Computed values

Formula, Symmetry, Method, Formation energy [eV/atom], observed
AlCo4Fe5, No. 123, DFT (r2SCAN), -0.2, -
ZnCr5S6, P-31m, DFT (r2SCAN), -0.8, -
Cr3GeTa2, No. 194, DFT (r2SCAN), -0.2, -
C2NV6, No. 162, r2SCAN+rVV10, -0.8, -
AsCaCdF, No. 129, r2SCAN+rVV10, -2.0, -
Ta2Nb10SnC4P7, P-6m2, DFT (r2SCAN), -0.9, -
Os2ScZr, No. 123, DFT (r2SCAN), -0.5, -
Si4Ti5, No. 62, DFT (r2SCAN), -0.8, Si4Ti5 (P41212): formation enthalpy -683 kJ/mol (mass spectrometry)
CGaNbSc, No. 187, DFT (r2SCAN), -0.7, -
CdGeIn3N5, No. 4, DFT (r2SCAN), -0.1, -
NaBeAs, P63/mmc, DFT (r2SCAN), -0.5, -
AlGaIr4Zn2, No. 123, DFT-PBEsol, -0.5, -
B2FeMn, No. 26, DFT (r2SCAN), -0.4, -
ReTa2W2, No. 139, DFT-PBEsol, -0.2, -
B8C4ScTi3V4W4, No. 25, DFT (r2SCAN), -0.7, -
VCo3, Pm-3m, DFT (r2SCAN), 0.0, -
Ti2Ta5V2Ge3C6, P63/mmc, DFT (r2SCAN), -0.6, -
B6Ta5, No. 65, DFT (r2SCAN), -0.8, -
Ca3CdHf4O12, No. 146, DFT (r2SCAN), -3.4, -
In5O12ZnZr2, No. 146, DFT (r2SCAN), -2.2, -
CoHf8Si3, No. 89, DFT (r2SCAN), -0.6, -
CuLiS, No. 194, DFT (r2SCAN), -0.8, -
NiRuTa2, No. 225, DFT (r2SCAN), -0.2, -
Cu2Mg7S8, No. 164, DFT (r2SCAN), -1.4, -